Computed values

ZnLiVO4 [No. 63], under an applied pressure of 5 GPa
functional: MACE-MPA-0+D3(BJ) (machine-learned potential)
atomic volume: 11 Å^3/atom

lead telluride (PbTe) [No. 194], under biaxial strain of +2.4% in the (11-20) plane
functional: revTPSS
atomic volume: 35 Å^3/atom
observed: unstrained PbTe (Fm-3m): volume 33.60 Å³/atom (diffraction)

MgRuGa [No. 47]
functional: SCAN
atomic volume: 18 Å^3/atom

W2MoPd [No. 123]
functional: vdW-DF2
atomic volume: 17 Å^3/atom

NbRuNiAl [No. 119], under an applied pressure of 6 GPa
functional: HSE03+SOC
atomic volume: 14 Å^3/atom

Ge13C [No. 119], under biaxial strain of +1% in the (001) plane
functional: PET-OMAD-S (machine-learned potential)
atomic volume: 21 Å^3/atom

HfTi2GeO8 [No. 12]
functional: PET-OMAD-S (machine-learned potential)
atomic volume: 11 Å^3/atom

PdZnSb2 [No. 164]
functional: vdW-DF2
atomic volume: 25 Å^3/atom

ScIn2GaN4 [No. 12], under biaxial strain of +3% in the (010) plane
functional: r²SCAN
atomic volume: 12 Å^3/atom

Zr5SiN8 [R-3m]
functional: PET-OMat-S (machine-learned potential)
atomic volume: 13 Å^3/atom

orthorhombic platinum silicide, under biaxial strain of +1.5% in the (100) plane
functional: mBEEF
atomic volume: 15 Å^3/atom
observed: unstrained PtSi (Pnma): volume 14.79 Å³/atom (diffraction)

GaAlBP3 [P3m1], +0.75% biaxial strain in the (0001) plane
functional: AM05
atomic volume: 18 Å^3/atom